| formula | space group | system | functional | remark | calculated energy gap [eV] | experiment |
|---|---|---|---|---|---|---|
| lanthanum copper indium sulfide (La2CuInS5) | Pnma, orthorhombic | - | r2SCAN meta-GGA | - | 1.17 | - |
| Ag8 Ga7 S8 Te8 Y1 | P1, triclinic | - | HSEsol | - | 1.57 | - |
| yttrium chromium carbide (Y3CrC3) | Cmcm, orthorhombic | - | r²SCAN+rVV10 | - | 0.00 | - |
| lithium terbium selenide (LiTbSe2) | R-3m, rhombohedral | - | HSE06 hybrid DFT | 4f levels left out | 2.30 | - |
| ordered GeSe0.5S0.5 | P21/m, monoclinic | - | evGW0 | - | 1.77 | GeSe0.5S0.5 (alloy, Pnma): band gap 1.38 eV (polarised absorption and photoreflectance) |
| ZnAl2O4 spinel | - | - | r²SCAN+rVV10 | - | 4.77 | - |
| magnesium niobium nitride (Mg2NbN3) | C2/m, monoclinic | - | HSE06 hybrid DFT | - | 1.84 | - |
| sodium neodymium palladium oxide (NaNdPdO3) | C2/m, monoclinic | - | r2SCAN meta-GGA | 4f levels left out | 0.88 | - |
| barium zirconium telluride (BaZrTe3) | Pnma, orthorhombic | - | HSE06 hybrid DFT | - | 0.32 | - |
| tungsten sulfide (WS5) | Cmcm, orthorhombic | - | rev-vdW-DF2 | - | 0.00 | - |
| CdSc2Te4 | Fd-3m | - | HSE06 hybrid DFT | - | 0.53 | - |
| Mn-Pd compound MnPd | P4/mmm, tetragonal | - | OFR2 | - | 0.00 | - |
| Al1 N1 O2 Zn2 | Pca21, orthorhombic | - | HSE06 hybrid DFT | - | 3.07 | - |
| magnesium boride (MgB4) | Pnma, orthorhombic | - | r2SCAN meta-GGA | - | 0.43 | - |
| delafossite CuAlO2 | R-3m | - | an optimally tuned hybrid with spin-orbit coupling | - | 4.03 | - |
| silver magnesium gallium selenide (AgMgGaSe3) | C2221, orthorhombic | - | r²SCAN+rVV10 | - | 1.47 | - |
| magnesium aluminum sulfide (MgAl2S4) | Pnma, orthorhombic | - | HSE06 hybrid DFT | - | 4.04 | optical gap 4.33 eV (at 13 K, by optical absorption, on a single crystal) |
| As2 Br1 Cl3 Cs10 S8 | Cm, monoclinic | - | HSEsol | - | 3.41 | - |
| C3 Si1 Zr4 | P63/mmc, hexagonal | - | DFT-LDA | - | 0.00 | - |
| Al4 As3 N1 | P-43m, cubic | - | HSE06 hybrid DFT | - | 0.66 | - |
| barium tantalum oxide (Ba2Ta2O7) | Cmcm, orthorhombic | - | HSE06 hybrid DFT | - | 4.39 | - |
| copper zinc indium sulfide (CuZn3InS5) | C2221, orthorhombic | - | HSE06 hybrid DFT | - | 2.06 | - |
| Bi3AuSe2 | Cmmm | - | r²SCAN+rVV10 | - | 0.00 | - |
| B1 O6 Sc3 | Cmc21, orthorhombic | - | HSE06 hybrid DFT | - | 5.62 | - |
| calcium lead titanium oxide (Ca7PbTi8O24) | I-4m2, tetragonal | - | HSE06 hybrid DFT | - | 3.47 | - |
| Sb3 Te6 Y1 | R3m, rhombohedral | - | HSE06 hybrid DFT | - | 0.84 | - |
| Ti3Cu4Al2 | P-3m1 | no spin | r2SCAN meta-GGA | - | 0.00 | - |
| Lu-Mn-Co compound Lu2MnCo2 | Immm, orthorhombic | - | r2SCAN meta-GGA | - | 0.00 | - |
| As1 Sc3 Te3 | P21/m, monoclinic | - | HSE06 hybrid DFT | - | 0.00 | - |
| TaGa2 | P63/mmc | - | r2SCAN meta-GGA | - | 0.00 | - |
| sodium tin selenide (Na2Sn2Se3) | I213, cubic | - | HSE06 hybrid DFT | - | 1.40 | - |
| pyrochlore Cd2Ta2O7 | - | - | evGW0 | - | 3.98 | band gap 3.35 eV |